Simulation summary

Crystal & Space group & Case & experimental value & Functional & Remark & Result \\
\hline
SiO$_2$ & #20 & at a pressure of 2 GPa & SiO2 (P42/mnm) at ambient pressure: highest zone-centre phonon 966.2 cm⁻¹ (Raman) & PET-OMAD-S (machine-learned potential) & without LO-TO splitting & highest optical phonon frequency at Γ 1239 cm-1 \\
LuMn2Ge2 & Fmmm & - & - & DFT (PBEsol) & - & volume per atom 15.6 Å^3/atom \\
Zr2MnVPt4 & Cmmm & - & - & DFT (PBEsol) & doubtful & density of states within about 0.2 eV of the Fermi energy 0.861 states/eV per atom; DOS spin polarization near E$_F$ -20.66 %; G$_H$ 84.28 GPa; Hill Young's modulus E$_H$ 220.2 GPa; maximum local spin moment 3.326 μB; ν$_H$ 0.306 \\
Mg2Au4Se5S3 & P1 & - & - & DFT (PBEsol) & - & formation enthalpy -0.41 eV atom⁻¹ \\
CsLiZnO$_2$ (cesium lithium zinc oxide) & #156 & - & - & HSE06+BSE & - & RI at 589 nm (incl. excitons) 2.108 \\
YCuGe (yttrium copper germanide) & #186 & - & - & hybrid DFT (HSE06) & - & lowest optical phonon frequency at Γ (imaginary shown as negative) 77.04 cm-1 \\
ZrSe$_2$ (zirconium selenide) & #160 & keeping the MoSe$_2$ lattice & - & rVV10 & - & density of states within about 0.2 eV of the Fermi energy 0.504 states/eV per atom; average electron speed at the Fermi level 2.775 10⁵ m/s \\
Ni$_2$Te (nickel telluride) & #194 & - & - & r2SCAN+rVV10 & - & density of states within about 0.2 eV of the Fermi energy 0.745 states/eV per atom \\
Pt7Zn & Fm-3m & - & - & optB86b-vdW & - & K$_0$ 250 GPa \\
Na$_2$MgI$_4$ (sodium magnesium iodide) & #139 & - & - & PET-MAD-S 1.6 (machine-learned potential) & - & volume per atom 38.3 Å^3/atom \\
half-Heusler HfPdSn & - & (111) biaxial strain, ε = +1.2% & - & DFT (r2SCAN) & - & elastic strain energy 4.740 meV/atom; direction-averaged in-plane stress σ$_{ip}$ (positive for tension) 2.998 GPa \\
intermetallic VIr$_2$Rh & #123 & +2% biaxial strain in (110), no Poisson relaxation & - & DFT (r2SCAN) & without LO-TO splitting & highest optical phonon frequency at Γ 200 cm-1 \\
La$_3$P$_2$Se & #71 & keeping the La$_3$P$_2$S lattice & - & DFT (r2SCAN) & - & density of states within about 0.2 eV of the Fermi energy 0.286 states/eV per atom \\
AgRb2GaF6 & P-3m1 & - & - & ωB97X & - & calculated minimum direct band gap 9.946 eV \\
Nb$_2$Se (niobium selenide) & #129 & - & - & r2SCAN+D3(BJ) & - & cell parameter a 3.379 Å; lattice constant c 9.882 Å; theoretical density 7.796 g/cm3; mean nearest-neighbor separation 2.712 Å; average nearest-neighbor distance around Nb (CN = 13) 3.002 Å \\
intermetallic Fe$_2$Pd$_4$CuPt & #65 & at a pressure of 16 GPa & - & DFT (r2SCAN) & - & cell parameter a 5.352 Å; unit-cell parameter b 7.271 Å; lattice constant c 5.383 Å; theoretical density 12.62 g/cm3; mean nearest-neighbor separation 2.620 Å; shortest Pt nearest-neighbour distance 2.643 Å \\
Cs$_2$Cd$_2$SSe$_2$ & #12 & (100) biaxial strain, ε = +2% & - & DFT (r2SCAN) & - & volume per atom 34.7 Å^3/atom \\
M'-type YTaO$_4$ & - & - & volume 12.22 Å³/atom (diffraction) & DFT (PBEsol) & - & volume per atom 12.1 Å^3/atom \\
Gd$_2$Si$_2$O$_7$ & #12 & - & - & BEEF-vdW & - & maximum local spin moment 6.761 μB \\
MgBe$_2$SeS$_2$ & #9 & uniaxial strain ε = -2.4% along [001] & - & hybrid DFT (HSE06) & without LO-TO splitting & highest optical phonon frequency at Γ 569 cm-1 \\
Ba$_2$In$_2$O$_5$ (barium indium oxide) & #121 & - & - & r2SCAN+D4 & - & static relative permittivity 15.8 \\
Sn$_2$ZnN (tin zinc nitride) & #194 & - & - & hybrid DFT (HSE06) & - & volume per atom 18.1 Å^3/atom \\
SrAuIn$_2$Ge (strontium gold indium germanide) & #107 & uniaxial strain ε = -0.5% along [110] & - & DFT (LDA) & - & volume per atom 23.3 Å^3/atom \\
Cd$_3$HgS$_2$Se$_2$ & #160 & - & - & HISS & - & lowest optical phonon frequency at Γ (imaginary shown as negative) 25.57 cm-1 \\